HO–Si(O)–O–Si–CH3 dimer configuration under an applied strain of +0.5% by Quantum ESPRESSO (PBE, equivalent core) → O 1s shift 0.48 eV, Si 2p shift of the right atom 1.24 eV
SrCu2Se2 [No. 62], H in an interstitial position (H_i) by r2SCAN, against HSE06's band edges → defect's donor level, below the conduction-band bottom 1.11 eV, defect's acceptor level, above the valence-band top 0.84 eV, defect's deepest level, from the nearer band edge 0.68 eV
ScFeSi [No. 62] by r²SCAN → density 4.62 g/cm³, energy above competing phases -5 meV/atom, cohesive energy 5.06 eV/atom, states at Fermi level 0.62 per eV per atom
O3-NaScO2 by HSE06 → theoretical least direct gap 6.54 eV
disodium tin trioxide (Na2SnO3) [No. 12] by r2SCAN+rVV10 → theoretical band gap 3.45 eV; vs experiment: Na2SnO3 (C2/c): band gap = 4.2 eV (powder, diffuse reflectance at room temperature)
HfSiAs [No. 129] by r²SCAN → density 8.82 g/cm³, cohesive energy 5.38 eV/atom, states at Fermi level 0.301 per eV per atom
LaTiSbO6 [No. 149] by r2SCAN+rVV10 → formation energy -2.89 eV/atom
LiVO2(OH)2 [No. 4] by r²SCAN → density 1.93 g/cm³, energy above competing phases 52 meV/atom, cohesive energy 4.71 eV/atom